Simulation summary

[PET-OMat-S (machine-learned potential)] CaZrSeO6 (P312): frequency of the lowest Γ-point optical mode (negative values denote imaginary frequencies) = 76.21 cm-1
[PBEsol+D3] Sr2HgGe (P4/mmm), P4/mmm chemical order, 67% hetero-pairs (remark: doubtful: it includes the strain energy of another functional's geometry): formation energy = -0.60 eV/atom
[SevenNet-0 (machine-learned potential)] Na2O (R-3m): atomic volume = 17.6 Å3/atom; vs lab value: Na2O (Fm-3m): volume 14.25 Å³/atom (diffraction)
[TASK] hexagonal MoTe2: calculated bandgap = 1.09 eV; vs lab value: band gap 1.0 eV (2H)
[LDA] Kr (Fm-3m) (remark: doubtful): hole effective mass (harmonic mean over directions) = 2.558 mₑ
[PBEsol+DMFT] CuAlF6 (P-3): maximum long-time d-shell magnetic moment in the paramagnetic phase = 1.805 μB, maximum short-time (τ = 0) d-shell moment = 1.851 μB
[optPBE-vdW] 15R-ZnS (R3m): atomic volume = 20.4 Å3/atom; vs lab value: volume 19.85 Å³/atom (15-layer polytype, diffraction)
[r2SCAN] KBiF6 (R-3): atomic volume = 15.3 Å3/atom; vs lab value: KBiF6 (P-4c2): volume 17.33 Å³/atom (diffraction)
[HSE06] K3AgH4 (Imm2) (remark: doubtful): hole effective mass (harmonic mean over directions) = 1.433 mₑ
[r2SCAN] Mn2AlPt (P4/mmm) (remark: not the ground state): atomic volume = 14.4 Å3/atom
[HSE12s] Al5P4As (R-3m): atomic volume = 16.3 Å3/atom
[r2SCAN] Ti3VC2P2 (P-3m1), +1.2% [0001] uniaxial strain: ⟨ε⊥⟩ = -0.373 %